{"compound": "cesium hexachlorotungstate(IV)", "space_group": "Fm-3m, no. 225", "system": "at the lattice parameters of Rb2WCl6", "method": "DFT-PBEsol", "mean distance to the nearest neighbour [Å]": 2.609, "mean distance from the Cs site to its 12 nearest neighbours [Å]": 3.485}
{"compound": "1T-NbTe2", "space_group": "P-3m1", "system": "+3.38% shear strain between [1-100] and [0001]", "method": "PBE+D3(BJ)", "lowest optical phonon at the zone centre (negative if imaginary) [cm⁻¹]": 109.7}
{"compound": "La4PbSb2", "space_group": "I-42d, no. 122", "method": "DFT-PBE", "calculated band gap [eV]": 0.0}
{"compound": "SnGeSi2O8", "space_group": "P1, no. 1", "system": "uniaxially strained by -0.8% along [001]", "method": "PET-OMat-S (machine-learned potential)", "energy relative to the unstrained cell [meV/atom]": 0.335, "uniaxial stress, positive in tension [GPa]": -0.745}
{"compound": "löllingite-type ruthenium diarsenide", "system": "uniaxially strained by +1.5% along [010]", "method": "RPBE", "remark": "without LO-TO splitting", "highest zone-center phonon frequency [cm⁻¹]": 280}
{"compound": "LaAlNb2O8", "space_group": "Cm, no. 8", "method": "DFT-HSE06", "calculated smallest direct gap [eV]": 4.619}
{"compound": "Zr2Co3Ge", "space_group": "P63/mmc, no. 194", "method": "DFT-PBE", "calculated gap between filled and empty bands at the mesh's k-points, which can be wider than the band gap (0 if under 0.1 eV) [eV]": 0.00}
{"compound": "Sn4S5Se3", "system": "atomically thin sheet, biaxially strained in plane by +1.2%", "method": "PBEsol+D3", "remark": "doubtful", "ionization potential [eV]": 6.3}
{"compound": "InNbO2S2", "space_group": "Cmmm, no. 65", "method": "PET-MAD-S 1.6 (machine-learned potential)", "lowest optical phonon at the zone centre (negative if imaginary) [cm⁻¹]": -73.11}
{"compound": "InAlPSb", "space_group": "Pmm2, no. 25", "system": "uniaxially strained by +2.25% along [100]", "method": "PBE+D3", "calculated band gap [eV]": 0.5}
{"compound": "Ge5Si9", "space_group": "C2, no. 5", "system": "biaxially strained by +1.6% in the (001) plane", "method": "DFT-PBE", "lattice constant a [Å]": 12.66, "lattice constant b [Å]": 5.661, "lattice constant c [Å]": 8.728, "density [g/cm³]": 3.302, "mean distance to the nearest neighbour [Å]": 2.411, "shortest distance from Si to its first shell of neighbours [Å]": 2.385}
{"compound": "SrZrO3", "space_group": "P4/mbm", "method": "rigid-ion Morse (force field)", "energy relative to the Pnma structure [meV/atom]": 6.22}
{"compound": "CsTlHBr", "space_group": "P4mm", "method": "DFT (LDA)", "remark": "doubtful", "hole mass (harmonic mean over directions) [m_e]": 0.816}
{"compound": "Gd2Fe21B6", "space_group": "Fm-3m, no. 225", "method": "PBE+U", "lattice constant a [Å]": 10.87}
{"compound": "Mg2CdHgTe4", "space_group": "Cm, no. 8", "method": "DFT-PBE", "mean electron effective mass [electron masses]": 0.11}
{"compound": "Sc3InN4", "space_group": "Pm-3m, no. 221", "method": "LAK", "volume [Å³ per atom]": 12}
{"compound": "hexagonal Ni2In", "method": "DFT (LDA)", "remark": "doubtful", "density of states within about 0.2 eV of the Fermi level [states/eV per atom]": 0.649}
{"compound": "HgZnSe2", "space_group": "P3m1, no. 156", "system": "uniaxially strained by +1.2% along [1-100]", "method": "DFT-PBEsol", "energy relative to the unstrained cell [meV/atom]": 0.445, "uniaxial stress, positive in tension [GPa]": 0.574}
{"compound": "In3Ga3WO12", "space_group": "R3, no. 146", "method": "DFT-PBE", "volume [Å³ per atom]": 12}
{"compound": "MnFe2Pt2Ni7", "space_group": "Pmmm, no. 47", "method": "DFT-PBE", "lattice constant a [Å]": 3.647, "lattice constant b [Å]": 3.663, "lattice constant c [Å]": 10.89, "density [g/cm³]": 11.04, "mean distance to the nearest neighbour [Å]": 2.541, "shortest distance from Ni to its first shell of neighbours [Å]": 2.499}
{"compound": "10H-ZnS", "space_group": "P63mc", "method": "DFT-PBEsol", "volume [Å³ per atom]": 19, "experiment": "volume = 19.76 Å³/atom (10-layer polytype, diffraction)"}
{"compound": "BaSrTi2O6", "space_group": "Imm2", "system": "+3.6% biaxial strain in the (010) plane", "method": "DFT-PBE", "mean electron effective mass [electron masses]": 0.99}
{"compound": "PbBPF10", "space_group": "P-62m", "system": "on the lattice of BaBPF10", "method": "PBE0@PBE", "calculated smallest direct gap [eV]": 8.482}
{"compound": "t-zirconium dioxide", "method": "DFT-PBEsol", "volume [Å³ per atom]": 11, "experiment": "volume = 11.16 Å³/atom (diffraction)"}